[r²SCAN+rVV10] intermetallic Ba3Au2Bi2 (R3m, no. 160): volume = 37 Å³/atom
[DFT-HSE06] NaSnI3 (Imm2): calculated least direct gap = 2.17 eV
[DFT-r2SCAN] lanthanum lutetium scandium oxide LaLuSc2O6 (Pmc21, no. 26): shear modulus = 84 GPa, Young's modulus = 216 GPa
[a learned potential, at 300 K with vibrations, on a structure that the potential relaxed and DFT didn't] γ-LiFeO2 (I41/amd): volume at 300 K with vibrations by a learned potential = 8.92 Å³ per atom
[DFT (LDA)] MgLi2SiS4 (I-4, no. 82): depth of absorption at 30.4 nm by TDDFT = 439.4 nm, depth of absorption at 58.4 nm by TDDFT = 26.4 nm, reflectance at 30.4 nm by TDDFT = 0.13 %, reflectance at 58.4 nm by TDDFT = 5.3 %, depth of absorption at 30.4 nm over that at 58.4 nm = 16.7
[DFT-r2SCAN] hafnium platinum silicide HfPtSi (Pnma, no. 62): width of the hyperbolic range of photon energy = 0.00 eV, chroma C* = 6, lightness L* = 77, redness a* = 1, yellowness b* = 5, share of sunlight that a flat surface absorbs = 49 %
[Boltzmann equation in r²SCAN] ordered K2.5Na2.5GaO4 (Pmc21, no. 26), temperature: 200: mean lattice thermal conductivity at 200 K by the Boltzmann equation in r2SCAN = 1.07 W/(m K), lattice thermal conductivity in its worst direction at 200 K by the Boltzmann equation in r2SCAN = 0.88 W/(m K), ratio of the best direction's lattice thermal conductivity to the worst's at 200 K by the Boltzmann equation in r2SCAN = 1.38, mean width of the phonons, as a share of their frequency, at 200 K by the Boltzmann equation in r2SCAN = 3.4 %, share of the lattice thermal conductivity that is tunnelling between modes at 200 K by the Boltzmann equation in r2SCAN = 44 %
[DFT-r2SCAN] Sr3Al2Ge2 (Immm): Fermi velocity = 4.63 10⁵ m/s
[DFT-r2SCAN] technetium palladium nitride Tc2Pd4N (R-3m, no. 166): volume = 13 Å³/atom
[r²SCAN, without spin-orbit coupling, averaged at 300 K] lithium calcium antimonide LiCaSb (Pnma, no. 62): mean hole mass = 0.31 mₑ
[r²SCAN+rVV10] Li2Si3O7 (Pbcm): calculated band gap = 5.9 eV
[HSE06, intrinsic part, bands filled at 300 K] yttrium lead hydride YPbH2 (P63/mmc, no. 194): spin Hall conductivity in HSE06 = 13 ħ/e S/cm, spin Hall conductivity in HSE06 with the spin along its own flow = 242 ħ/e S/cm
[r²SCAN, at 0 K, by one route] CaNbO2N (calcium niobium oxynitride) (Cc, no. 9): spontaneous polarisation = 99.8 μC/cm²
[DFT-HSE06] gallium aluminum nitride GaAl2N3 (Cmc21, no. 36): formation energy = -1.2 eV/atom
[DFT-HSE06] K3(BH4)Cl2 (I-4m2): calculated least direct gap = 6.86 eV
[DFT-r2SCAN] DyTl (Pm-3m): density = 11.39 g/cm³, energy above competing phases = 21 meV/atom, states at Fermi level = 0.68 per eV per atom
[r²SCAN+rVV10] intermetallic Na2PdSn3 (P4/mmm, no. 123): share of sunlight that a flat surface absorbs = 38 %, plasmonic quality −ε1/ε2 at 633 nm = 0.37, reflectance at 633 nm = 62 %, transmittance of daylight through a film 10 nm thick = 29 %, contrast of the reflectance between polarisations at 633 nm = 26 points
[PBEsol with the coupling to phonons] intermetallic Ac2PdTl4In4 (P4/mmm, no. 123): Sommerfeld coefficient γ = 16.40 mJ/(mol K²)
[DFT-r2SCAN] strontium indium nitride Sr2InN (Cmcm, no. 63): width of the hyperbolic range of photon energy = 1.20 eV, chroma C* = 10, lightness L* = 67, redness a* = 7, yellowness b* = -7, least plasma energy over polarisations = 0.80 eV
[DFT-HSE06] Hg3Ge3Si5O17 (P1, no. 1): calculated band gap = 3.2 eV
[DFT-r2SCAN] thorium niobium nitride ThNbN3 (R3c, no. 161): formation energy = -1.6 eV/atom
[r²SCAN+rVV10, from the Fermi surface] thorium zirconium selenide ThZr3Se6 (C2/m, no. 12): mean plasma frequency = 3.39 eV
[DFT-r2SCAN] CsLa(SO4)2 (cesium lanthanum sulfate) (P21/c, no. 14): volume = 16 Å³/atom; vs experiment: volume = 15.53 Å³/atom (diffraction)
[DFT-r2SCAN] Na32O15 (Im-3m): volume = 15 Å³/atom